{"compound": "ZrSiTe", "space_group": "P4/nmm", "method": "r2SCAN+rVV10", "cell volume per atom [Å³/atom]": 22.3, "measured": "volume 21.66 Å³/atom (295 K, diffraction)"}
{"compound": "ordered Hg0.5Cd0.5SnP2", "space_group": "I-4", "method": "r2SCAN+rVV10", "shear modulus μ [GPa]": 32, "Young's modulus [GPa]": 82}